[HSE06 hybrid DFT] BiLaO2S (P21/m): formation energy = -2.1 eV per atom
[r2SCAN meta-GGA] SnPb3C2Ge2 (Pmm2), +0.8% biaxial strain in the (001) plane: longest distance from Sn to its first shell of neighbours = 2.282 Å, strain normal to the (001) plane = -0.814 %
[TASK] Pb2SSe (C2/m): calculated band gap = 1.4 eV [lab value: PbS0.5Se0.5 (alloy, Fm-3m): band gap 0.33 eV (300 K)]
[r2SCAN meta-GGA] CdHgC4N4S4 (I-4), uniaxial strain ∥ [100]: +1.5%: static dielectric constant = 7
[HSE06 hybrid DFT] Al2Ag2Mg (C2/m): calculated band gap = 0.0 eV
[GFN1-xTB (tight binding)] PtS (P42/mmc), +2.25% shear strain between [110] and [001] (remark: doubtful: it relaxed to a cell whose proportions differ from the given one's by over 8%): calculated band gap = 0.0 eV [lab value: unstrained PtS (P42/mmc): optical gap 1.4 eV (at an unstated temperature, by diffuse reflectance)]
[PBEsol+DMFT] Bi2FeBa3O9 (P-3m1), shear strain of +4.5% between the [11-20] and [1-100] directions: calculated band gap = 0.0 eV
[r2SCAN meta-GGA] PdPtCuTa (I-4m2): calculated band gap = 0.0 eV
[DFT (PBEsol)] SiGeO4 (Cc), -0.8% biaxial strain in the (001) plane: volume = 15 Å³ per atom
[vdW-DF2] TaP (I41md), -3.6% uniaxial strain along [001]: volume = 17 Å³ per atom
[HSE06 hybrid DFT] SnGe3S8 (P-4), on the lattice of SnGe3Se8: calculated smallest direct gap = 3.382 eV
[r2SCAN meta-GGA] Zn3CdBe2Te6 (P3m1): static dielectric constant = 10
[DFT (PBEsol)] Ge5C (P21): density = 6.116 g/cm³, mean distance to the nearest neighbour = 2.188 Å, lattice constant a = 5.607 Å, lattice constant b = 5.886 Å, lattice constant c = 6.183 Å, β of the conventional cell = 93.17 °
[DFT-LDA] Bi3AlIn4Sb2 (C2): calculated band gap = 0.0 eV
[vdW-DF-C09] Sn2Se3S (Fmm2): calculated band gap = 0.0 eV
[HSE06 hybrid DFT] Ga3Sc2La (P4/mmm), biaxially strained by +1.6% in the (001) plane: lowest optical phonon at the zone centre (negative if imaginary) = 74.20 cm⁻¹
[SevenNet-l3i5 (machine-learned potential)] NiVSi (Imma): volume = 12 Å³ per atom
[HSE06 hybrid DFT] GaK4Br5 (I4), (001) biaxial strain, ε_∥ = +3%, ε_⊥ = 0: calculated smallest direct gap = 4.493 eV
[r2SCAN meta-GGA] Pd2MgO3 (Immm): volume = 11 Å³ per atom
[DFT (PBEsol)] Ag2HgSnS4 (I-42m): shear modulus (Hill average) = 15.34 GPa, Young's modulus (Hill average) = 42.51 GPa, elastic constant C11 = 72.59 GPa, elastic constant C12 = 56.16 GPa, elastic constant C13 = 56.20 GPa, elastic constant C33 = 75.18 GPa
[DFT (PBEsol)] α-GeTe (R3m), +1% biaxial strain in the (0001) plane, other dimensions held: energy relative to the unstrained cell = 2.007 meV/atom, mean in-plane stress, positive in tension = 1.202 GPa
[r2SCAN+D3(BJ)-ATM] ZnRh5 (P4/mmm): volume = 14 Å³ per atom
[N12] Ir2CaSiGe (I4mm) (remark: without LO-TO splitting): highest zone-center phonon frequency = 416 cm⁻¹
[EAM (force field)] Mo8Ta (I4/mmm), shear strain of +2.25% between the [001] and [100] directions: energy relative to the unstrained cell = 2.764 meV/atom, shear stress = 2.488 GPa